{"compound": "high-temperature clinoenstatite (magnesium metasilicate)", "space_group": "C2/c", "experimental value": "MgSiO3 (enstatite, Pbca): band gap = 8.8 eV (300 K, normal-incidence specular reflectance)", "method": "r²SCAN", "computed Eg^dir [eV]": 5.315}
{"compound": "hexagonal zinc telluride", "space_group": "P6₃mc", "experimental value": "ZnTe (P63mc): band gap = 2.3 eV (nanostructure, micro-photoluminescence of single nanowires at room temperature)", "method": "AM05", "computed bandgap [eV]": 1.33}
{"compound": "monoclinic Bi₂Pd", "system": "initial space group P1̄", "method": "r2SCAN+D3(BJ)", "formation enthalpy [eV per atom]": -0.21}
{"compound": "RuRhCo₂", "space_group": "Cm", "method": "TPSS", "computed bandgap [eV]": 0.00}
{"compound": "Pt5Ni3Ge2Si6", "space_group": "Pm", "system": "+0.75% uniaxial strain along [100]", "method": "PBE", "V/N [Å³/atom]": 14.7}
{"compound": "WMo", "space_group": "Cmmm", "system": "(100) plane strained biaxially by +1.6%", "method": "r²SCAN", "N(E) within ~0.2 eV of EF [states/eV per atom]": 0.495, "mean magnitude of the group velocity on the Fermi surface [10⁵ m/s]": 7.902, "average of the two in-plane principal stresses (tension taken as positive) [GPa]": 8.541}
{"compound": "TaIrAl₂", "space_group": "I4̄m2", "method": "SCAN", "density of states at the Fermi level [states/eV per atom]": 0.505, "mean magnitude of the group velocity on the Fermi surface [10⁵ m/s]": 3.826}
{"compound": "δ2-molybdenum mononitride", "method": "PBE", "N(E) within ~0.2 eV of EF [states/eV per atom]": 0.479, "mean magnitude of the group velocity on the Fermi surface [10⁵ m/s]": 6.790}
{"compound": "CdZnSe₂", "space_group": "R3m", "method": "PBE", "remark": "doubtful", "low-frequency dielectric constant": 11.9}
{"compound": "Sr2GaSbO6", "space_group": "Fm-3m", "system": "+2% biaxial strain in the (110) plane, other dimensions held", "experimental value": "unstrained Sr2GaSbO6 (I4/m): band gap = 3.52 eV (powder, 295 K, diffuse reflectance)", "method": "PBEsol", "computed bandgap [eV]": 0.59}
{"compound": "SrCuP", "space_group": "P6₃/mmc", "method": "PBEsol", "V/N [Å³/atom]": 20.1}
{"compound": "rock-salt scandium monoselenide", "space_group": "Fm3̄m", "method": "PBEsol", "elastic tensor component C44 [GPa]": 23.45}
{"compound": "In₃Se₂S", "space_group": "Cm", "system": "(100) biaxial strain, ε∥ = +2%, ε⊥ = 0", "method": "PBE0@PBE", "remark": "doubtful: the step to a band edge, which was taken from another method's bands, may not hold here", "computed Eg^dir [eV]": 1.444}
{"compound": "cadmium aluminum selenide (CdAl₂Se₄)", "space_group": "Fd3̄m", "experimental value": "CdAl2Se4 (I-4): bulk modulus = 52.1 GPa (at room temperature, by high-pressure x-ray diffraction)", "method": "r²SCAN", "bulk modulus B0 [GPa]": 72}
{"compound": "Ga₃NP₂", "space_group": "P3m1", "method": "WC", "remark": "doubtful: it includes the strain energy of another functional's geometry", "formation enthalpy [eV per atom]": -0.24}
{"compound": "NiV₂O₃F₆", "space_group": "Cc", "method": "r²SCAN", "magnetic moment [μB/atom]": 0.17}
{"compound": "beta-caesium lead iodide", "system": "(001) plane strained biaxially by -3%", "experimental value": "unstrained CsPbI3 (Pnma): volume = 47.46 Å³/atom (295 K, diffraction)", "method": "PET-MAD-S 1.6 (machine-learned potential)", "V/N [Å³/atom]": 47.0}
{"compound": "SOD-magnesia", "experimental value": "MgO (Fm-3m): volume = 9.33 Å³/atom (298 K, diffraction)", "method": "MACE-MPA-0 (machine-learned potential)", "V/N [Å³/atom]": 14.9}
{"compound": "C₅Si", "space_group": "P3m1", "system": "(0001) plane strained biaxially by -1.5%", "method": "PBEsol", "minimum optical phonon frequency ω_min at the Γ point (imaginary modes negative) [cm-1]": 279.1, "mean high-frequency relative permittivity": 7.011, "directionally averaged long-wavelength refractive index": 2.648, "birefringence n∥ − n⊥ relative to the optic axis": 0.005}
{"compound": "antimony(III) sulfide (Sb₂S₃)", "system": "2D sheet, strained +1% along both in-plane axes", "method": "PBEsol", "VBM depth below vacuum [eV]": 5.85}
{"compound": "SnGeSi14", "space_group": "P-42m", "method": "AM05", "formation enthalpy [eV per atom]": 0.04}
{"compound": "Ti₃NbO₈", "space_group": "P2/m", "method": "PBE", "computed bandgap [eV]": 0.00}
{"compound": "ZrCrN₂", "space_group": "P6̄m2", "method": "SevenNet-0 (machine-learned potential)", "remark": "not the ground state", "formation enthalpy [eV per atom]": -0.91}
{"compound": "Ni₄GeS₈", "space_group": "F4̄3m", "method": "PBE", "mass density [g/cc]": 4.085, "⟨dNN⟩ [angstrom]": 2.282, "cell length a [angstrom]": 9.715, "average nearest-neighbor distance at the 9-coordinate Ni site [angstrom]": 2.620}
{"compound": "CuAu3", "space_group": "Pm-3m", "experimental value": "band gap = 0 eV (ordered L1_2, metallic, no gap)", "method": "WC", "computed bandgap [eV]": 0.00}
{"compound": "Zr₂TiVSi₄", "space_group": "Pmm2", "system": "at 3 gigapascals", "method": "r²SCAN", "largest V–ligand distance in the first coordination shell [angstrom]": 2.533, "relative volume change [%]": -2.166}
{"compound": "MgLa₆Al", "space_group": "P4/mmm", "method": "optB88-vdW", "N(E) within ~0.2 eV of EF [states/eV per atom]": 1.290}
{"compound": "TaGe", "space_group": "F4̄3m", "method": "PET-OMat-S (machine-learned potential)", "remark": "without LO-TO splitting", "highest Γ-point phonon frequency [cm-1]": 232}
{"compound": "K₂TaVO₆", "space_group": "P4mm", "method": "PET-OMat-S (machine-learned potential)", "V/N [Å³/atom]": 15.0}
{"compound": "InAl2Sb3", "space_group": "P3m1", "system": "at 1.5 GPa", "method": "HSE06@PBE", "computed bandgap [eV]": 1.46}
{"compound": "lead zirconium oxide (PbZrO₃)", "space_group": "Amm2", "system": "(100) plane strained biaxially by +3%", "method": "RPBE", "ΔE vs. the undeformed cell [meV per atom]": 10.24, "average of the two in-plane principal stresses (tension taken as positive) [GPa]": 3.409}
{"compound": "Cs2BrI", "space_group": "P4/mmm", "system": "-1.5% biaxial strain in the (001) plane, other dimensions held", "method": "GW (G₀W₀@PBE)", "computed bandgap [eV]": 5.78}